Simulation summary

As measured, Rh (Fm-3m) has a C44 of 184 GPa (single crystal), a Poisson's ratio of 0.26 (polycrystal, 295 K), a longitudinal speed of sound of 6.194 km/s (298 K), a transverse speed of sound of 3470 m/s and a Debye temperature of 480 K (low-temperature value). Rh (metallic rhodium) (space group Fm-3m) was studied in PBE, where its elastic modulus C44 equals 187.8 GPa, its νH equals 0.249, its longitudinal sound velocity vl (polycrystalline) equals 6.183 km s⁻¹, its speed of sound (shear waves, polycrystal) equals 3.576 km s⁻¹ and its θD from the mean sound velocity equals 489.7 K.
Ni4 Pt1 (space group R-3m) was studied in PET-OMat-S (machine-learned potential), where its elastic modulus C44 equals 80.82 GPa, its νH equals 0.305, its longitudinal sound velocity vl (polycrystalline) equals 5.324 km s⁻¹, its speed of sound (shear waves, polycrystal) equals 2.819 km s⁻¹ and its θD from the mean sound velocity equals 409.3 K.